Calculated properties

We ran DFT-PBEsol on MoSb<sub>2</sub> [Pnnm] and found that its theoretical density is 8.181 g cm⁻³, its average nearest-neighbor distance ⟨d<sub>NN</sub>⟩ is 2.693 angstrom, its length of lattice vector a is 6.290 angstrom, its unit-cell edge length b is 6.887 angstrom, its unit-cell edge length c is 3.181 angstrom and its average distance from the Mo site to its 6 nearest neighbors is 2.711 angstrom.

We ran DFT-PBEsol on hcp ruthenium metal [P6<sub>3</sub>/mmc] (12 GPa) and found that its electronic DOS in a window of about ±0.2 eV centered on the Fermi energy is 0.758 states/eV per atom.

We ran MACE-MPA-0 (machine-learned potential) on TaMoN2 [P-3m1] and found that its arithmetic mean of the Voigt and Reuss shear moduli is 160.9 GPa, its VRH Young's modulus is 422.6 GPa, its elastic tensor component C<sub>11</sub> is 587.2 GPa, its elastic tensor component C<sub>12</sub> is 272.2 GPa, its elastic tensor component C<sub>13</sub> is 244.7 GPa and its elastic tensor component C<sub>33</sub> is 710.9 GPa.

When 2H-tantalum(IV) sulfide is calculated with PBE+D3(BJ), the electronic DOS in a window of about ±0.2 eV centered on the Fermi energy is 0.739 states/eV per atom.

When Pb<sub>3</sub>S<sub>2</sub>Se [P2/m] is calculated with DFT-HSE06, the computed band-gap energy is 0.65 eV.

We ran LAK on PdCo<sub>3</sub>Ge<sub>4</sub> [Pm] and found that its electronic DOS in a window of about ±0.2 eV centered on the Fermi energy is 0.379 states/eV per atom.

When Al3GaSb2As2 [Cmm2] (+2.4% biaxial strain in the (001) plane) is calculated with PET-OMAD-S (machine-learned potential), the atomic volume is 26.4 Å3/atom.

When Al<sub>2</sub>SiGeO<sub>7</sub> [Cm] is calculated with MACE-MPA-0+D3(BJ) (machine-learned potential), the arithmetic mean of the Voigt and Reuss shear moduli is 78.50 GPa, the VRH Young's modulus is 203.8 GPa, the Hill-averaged Poisson ratio is 0.298, the polycrystalline longitudinal sound velocity is 8.478 km/s, the polycrystalline transverse sound velocity is 4.545 km/s and the Debye temperature Θ<sub>D</sub> from the average sound velocity is 688.0 K.

As measured, Sc (P63/mmc) has a volume of 24.97 Å³/atom (diffraction). When beta-scandium is calculated with revPBE, the atomic volume is 25.4 Å3/atom.

When YLuO3 [P3m1] is calculated with SevenNet-l3i5+D3(BJ) (machine-learned potential) (remark: without LO-TO splitting), the maximum zone-center phonon frequency (no LO-TO splitting) is 513 cm⁻¹.

We ran BLYP on Chevrel-phase BaMo<sub>6</sub>S<sub>8</sub> and found that its electronic DOS in a window of about ±0.4 eV centered on the Fermi energy is 0.486 states/eV per atom.

We ran DFT-PBEsol on Al<sub>3</sub>P<sub>2</sub>As [Imm2] (ε_[001] = +2%, uniaxial) and found that its d<sub>max</sub> from As to its first coordination shell is 2.460 angstrom and its average lateral strain is -0.659 %.

We ran DFT-PBEsol on ordered Ba<sub>0.5</sub>Ca<sub>0.5</sub>TiO<sub>3</sub> [P4/mmm] (ε_[100] = +0.75%, uniaxial) and found that its computed minimum direct band gap is 2.037 eV.

We ran HSE06@PBE on CsPbIClBr [Pmmm] (sheared by +3% between the [010] and [100] axes) and found that its computed band-gap energy is 1.91 eV.

We ran PW91 on ordered Ge<sub>0.25</sub>Si<sub>0.75</sub>O<sub>2</sub> [Immm] (remark: doubtful: it includes the strain energy of another functional's geometry) and found that its energy relative to the ordered Cmmm structure is 3.894 meV per atom.

When aluminium sulphide [R-3] is calculated with PET-OMat-S (machine-learned potential), the atomic volume is 18.0 Å3/atom.